How well do first-principles methods describe C8H12 (C2/c)?

Volume: calculated: r2SCAN+D3(BJ) 8.049 Å³/atom; PET-MAD-S 1.6+D3(BJ) (machine-learned potential) 7.981 Å³/atom; rVV10 7.945 Å³/atom; HSE06+D3(BJ) 8.361 Å³/atom | lab: 7.89 Å³/atom (133 K, diffraction); 8.51 Å³/atom (103 K, diffraction)